- tetragonal SrMg2PtZn (space group #107): r2SCAN resistivity from phonons at 300 K (in the basal plane) 14.51 μΩ cm, resistivity from phonons at 300 K (along c) 13.10 μΩ cm, electron-phonon coupling constant λ 0.318, electrons' mean free path at 300 K 11.26 nm
- tetragonal HfZrGe (space group #129): r2SCAN resistivity from phonons at 300 K (in the basal plane) 32.66 μΩ cm, resistivity from phonons at 300 K (along c) 54.92 μΩ cm, electron-phonon coupling constant λ 0.505, electrons' mean free path at 300 K 4.449 nm
- hexagonal Hf2AlO (space group #194): r2SCAN resistivity from phonons at 300 K (in the basal plane) 43.14 μΩ cm, resistivity from phonons at 300 K (along c) 75.60 μΩ cm, electron-phonon coupling constant λ 0.529, electrons' mean free path at 300 K 3.981 nm
- tetragonal Ti4AuIn3 (space group #123), at the lattice parameters of Zr4AuIn3: PBEsol resistivity from phonons at 300 K (in the basal plane) 38.38 μΩ cm, resistivity from phonons at 300 K (along c) 88.55 μΩ cm, electrons' mean free path at 300 K 3.639 nm
- tetragonal Y2HfIn3 (space group #123): r2SCAN resistivity from phonons at 300 K (in the basal plane) 26.13 μΩ cm, resistivity from phonons at 300 K (along c) 57.09 μΩ cm, electron-phonon coupling constant λ 0.391, electrons' mean free path at 300 K 5.809 nm
- tetragonal NbCu (space group #123): r2SCAN resistivity from phonons at 300 K (in the basal plane) 11.76 μΩ cm, resistivity from phonons at 300 K (along c) 24.02 μΩ cm, electron-phonon coupling constant λ 0.679, electrons' mean free path at 300 K 4.707 nm
- tetragonal MoCuZn2 (space group #123): PBEsol (remark: doubtful: the k-mesh, or the interpolation on it, may be too coarse) resistivity from phonons at 300 K (in the basal plane) 7.354 μΩ cm, resistivity from phonons at 300 K (along c) 10.03 μΩ cm, electron-phonon coupling constant λ 0.296, electrons' mean free path at 300 K 14.01 nm
- tetragonal Pt2CuAl (space group #123): r2SCAN resistivity from phonons at 300 K (in the basal plane) 12.35 μΩ cm, resistivity from phonons at 300 K (along c) 9.003 μΩ cm, electron-phonon coupling constant λ 0.171, electrons' mean free path at 300 K 19.56 nm
- tetragonal W2V2Ge3Si5 (space group #99): r2SCAN resistivity from phonons at 300 K (in the basal plane) 14.67 μΩ cm, resistivity from phonons at 300 K (along c) 33.55 μΩ cm, electron-phonon coupling constant λ 0.202, electrons' mean free path at 300 K 11.14 nm
- Ti4WRu (space group P4/mmm): r2SCAN (remark: doubtful) resistivity from phonons at 300 K (in the basal plane) 78.58 μΩ cm, resistivity from phonons at 300 K (along c) 169.9 μΩ cm, electron-phonon coupling constant λ 2.241, electrons' mean free path at 300 K 1.053 nm
- rhombohedral AgLaPtAu (space group #160): r2SCAN resistivity from phonons at 300 K (in the basal plane) 15.94 μΩ cm, resistivity from phonons at 300 K (along c) 56.76 μΩ cm, electron-phonon coupling constant λ 0.343, electrons' mean free path at 300 K 9.426 nm
- NbNi2Al (space group P4/mmm), on the lattice of NbPd2Al: r2SCAN resistivity from phonons at 300 K (in the basal plane) 22.89 μΩ cm, resistivity from phonons at 300 K (along c) 35.61 μΩ cm, electron-phonon coupling constant λ 0.580, electrons' mean free path at 300 K 4.124 nm; vs measured: unstrained NbNi2Al (Fm-3m): electron–phonon coupling constant 0.52 (by McMillan's formula, McMillan formula)
- tetragonal BaZn2Ge2 (space group #139): r2SCAN resistivity from phonons at 300 K (in the basal plane) 34.53 μΩ cm, resistivity from phonons at 300 K (along c) 58.57 μΩ cm, electron-phonon coupling constant λ 0.364, electrons' mean free path at 300 K 9.455 nm
- B11 TiAu (space group #129): r2SCAN resistivity from phonons at 300 K (in the basal plane) 12.86 μΩ cm, resistivity from phonons at 300 K (along c) 32.75 μΩ cm, electron-phonon coupling constant λ 0.247, electrons' mean free path at 300 K 8.931 nm
- rhombohedral BaPd2Sb (space group #166): r2SCAN resistivity from phonons at 300 K (in the basal plane) 21.55 μΩ cm, resistivity from phonons at 300 K (along c) 896.4 μΩ cm, electron-phonon coupling constant λ 0.460, electrons' mean free path at 300 K 6.221 nm
- Y5Ag (space group P4/mmm): r2SCAN resistivity from phonons at 300 K (in the basal plane) 76.24 μΩ cm, resistivity from phonons at 300 K (along c) 218.8 μΩ cm, electron-phonon coupling constant λ 1.033, electrons' mean free path at 300 K 1.715 nm
- face-centered cubic Pt, +1% uniaxial strain parallel to [001]: PBEsol resistivity from phonons at 300 K (in the basal plane) 7.912 μΩ cm, resistivity from phonons at 300 K (along c) 7.780 μΩ cm, electron-phonon coupling constant λ 0.537, electrons' mean free path at 300 K 5.886 nm; vs measured: unstrained Pt (Fm-3m): resistivity 10 μΩ cm (293 K, wire), electron–phonon coupling constant 0.6 (empirical, from tunnelling, Tc and specific heat); unstrained Pt (face-centered cubic, Fm-3m): resistivity 10.6 μΩ cm
- hexagonal Ti4GeC2Sb (space group #187): r2SCAN resistivity from phonons at 300 K (in the basal plane) 18.84 μΩ cm, resistivity from phonons at 300 K (along c) 53.12 μΩ cm, electron-phonon coupling constant λ 0.465, electrons' mean free path at 300 K 4.946 nm
- tetragonal Ir3CuAl4 (space group #123): r2SCAN resistivity from phonons at 300 K (in the basal plane) 10.81 μΩ cm, resistivity from phonons at 300 K (along c) 20.67 μΩ cm, electron-phonon coupling constant λ 0.301, electrons' mean free path at 300 K 13.03 nm
- tetragonal LaLuH4 (space group #123), (1,1) superlattice: r2SCAN resistivity from phonons at 300 K (in the basal plane) 24.03 μΩ cm, resistivity from phonons at 300 K (along c) 24.37 μΩ cm, electron-phonon coupling constant λ 0.378, electrons' mean free path at 300 K 9.548 nm
- Ag (space group Fm-3m), +3% biaxial strain in the (111) plane: PBEsol resistivity from phonons at 300 K (in the basal plane) 1.950 μΩ cm, resistivity from phonons at 300 K (along c) 1.808 μΩ cm, electron-phonon coupling constant λ 0.143, electrons' mean free path at 300 K 46.49 nm; vs measured: unstrained Ag (Fm-3m): resistivity 1.6 μΩ cm (300 K), electron–phonon coupling constant 0.11 (tunnelling); unstrained Ag (cubic, Fm-3m): resistivity 1.59 μΩ cm (293 K)
- tetragonal Mo2H (space group #141): PBEsol (remark: doubtful) resistivity from phonons at 300 K (in the basal plane) 82.66 μΩ cm, resistivity from phonons at 300 K (along c) 95.47 μΩ cm, electron-phonon coupling constant λ 1.749, electrons' mean free path at 300 K 1.232 nm
- hexagonal TaAu3 (space group #187): r2SCAN resistivity from phonons at 300 K (in the basal plane) 13.28 μΩ cm, resistivity from phonons at 300 K (along c) 25.21 μΩ cm, electron-phonon coupling constant λ 0.461, electrons' mean free path at 300 K 8.060 nm
- cubic Sc6Al2CN (space group #225), uniaxial ε_[111] = +2.4%, ε⊥ = 0: r2SCAN resistivity from phonons at 300 K (in the basal plane) 23.23 μΩ cm, resistivity from phonons at 300 K (along c) 22.89 μΩ cm, electron-phonon coupling constant λ 0.106, electrons' mean free path at 300 K 13.99 nm
- Nb2InC (space group R-3m), on the lattice of Zr2InC: PBEsol resistivity from phonons at 300 K (in the basal plane) 42.58 μΩ cm, resistivity from phonons at 300 K (along c) 38.19 μΩ cm, electron-phonon coupling constant λ 0.562, electrons' mean free path at 300 K 3.939 nm
- tetragonal BaSr2Ca3 (space group #123): PBEsol (remark: doubtful) resistivity from phonons at 300 K (in the basal plane) 82.14 μΩ cm, resistivity from phonons at 300 K (along c) 98.73 μΩ cm, electron-phonon coupling constant λ 0.314, electrons' mean free path at 300 K 4.882 nm
- Ti3TaAl2N2 (space group P3m1): r2SCAN resistivity from phonons at 300 K (in the basal plane) 19.44 μΩ cm, resistivity from phonons at 300 K (along c) 67.84 μΩ cm, electron-phonon coupling constant λ 0.305, electrons' mean free path at 300 K 6.593 nm
- trigonal Ta4Si2CN (space group #164): r2SCAN resistivity from phonons at 300 K (in the basal plane) 36.71 μΩ cm, resistivity from phonons at 300 K (along c) 32.27 μΩ cm, electron-phonon coupling constant λ 0.615, electrons' mean free path at 300 K 5.292 nm
- tetragonal Sr2Cu2GeSi (space group #99): r2SCAN resistivity from phonons at 300 K (in the basal plane) 20.04 μΩ cm, resistivity from phonons at 300 K (along c) 192.3 μΩ cm, electron-phonon coupling constant λ 0.389, electrons' mean free path at 300 K 6.605 nm
- hexagonal Mg3RhAl3Si2 (space group #189): r2SCAN resistivity from phonons at 300 K (in the basal plane) 19.00 μΩ cm, resistivity from phonons at 300 K (along c) 16.00 μΩ cm, electron-phonon coupling constant λ 0.468, electrons' mean free path at 300 K 7.790 nm
- Y2Pt3PdSi2 (space group P3m1), on the lattice of Y2Pt3PdGa2: r2SCAN resistivity from phonons at 300 K (in the basal plane) 17.36 μΩ cm, resistivity from phonons at 300 K (along c) 52.95 μΩ cm, electron-phonon coupling constant λ 0.447, electrons' mean free path at 300 K 6.503 nm
- hexagonal TaVB4 (space group #191), (1,1) superlattice: r2SCAN (remark: doubtful: two programs disagree under PBEsol) resistivity from phonons at 300 K (in the basal plane) 10.25 μΩ cm, resistivity from phonons at 300 K (along c) 12.88 μΩ cm, electron-phonon coupling constant λ 0.515